We ran r2SCAN meta-GGA on Mg2Sc2Ir4B (I4/mmm) and found that its formation energy is -0.75 eV per atom.

When AlVO4 (Cmcm) is calculated with HSE06 hybrid DFT (remark: doubtful: it includes the strain energy of another functional's geometry), the formation energy is -2.73 eV per atom.

When MgY2Cu2 (P4/mbm) is calculated with HSE06 hybrid DFT (remark: doubtful: it includes the strain energy of another functional's geometry), the formation energy is -0.24 eV per atom.

We ran SCAN on GaAlS3 (Pnma) (remark: doubtful: it includes the strain energy of another functional's geometry) and found that its formation energy is -1.05 eV per atom.

We ran AM05 on CoPd3Zr2Si4 (C222) (remark: doubtful: it includes the strain energy of another functional's geometry) and found that its formation energy is -0.87 eV per atom.

We ran r2SCAN+rVV10 on CoPS (P2_1/c) and found that its formation energy is -0.69 eV per atom.

We ran r2SCAN meta-GGA on B10N8AsP (C222) and found that its formation energy is -0.73 eV per atom.

When RhAs (Pnma) is calculated with DFT-LDA (remark: doubtful: it includes the strain energy of another functional's geometry), the formation energy is -0.50 eV per atom.

When PtPd3Te2Se6 (P1) is calculated with OFR2 (remark: doubtful: it includes the strain energy of another functional's geometry), the formation energy is -0.37 eV per atom.

When Ba2SrCaO4 (P4/mmm) is calculated with SevenNet-0 (machine-learned potential), the formation energy is -2.59 eV per atom.

We ran MS1 on Zn8N4H3F (C222) and found that its formation energy is 0.04 eV per atom.

We ran SCAN on Ca2H3Br (P-3m1) (remark: doubtful: it includes the strain energy of another functional's geometry) and found that its formation energy is -1.12 eV per atom.

We ran PET-OMAD-S (machine-learned potential) on CuInS2 (Pnma) and found that its formation energy is -0.45 eV per atom. When CuInS2 (I-42d) is measured, the formation enthalpy is -221.7 kJ/mol, or -0.5744 eV/atom.

When Co5Ga6 (Immm) is calculated with r2SCAN meta-GGA, the formation energy is -0.19 eV per atom.

We ran MACE-MPA-0 (machine-learned potential) on Zr5Ti3Co2Ag6 (I4mm) and found that its formation energy is -0.06 eV per atom.

When SrHN (Cmcm) is calculated with MACE-MPA-0 (machine-learned potential), the formation energy is -0.75 eV per atom.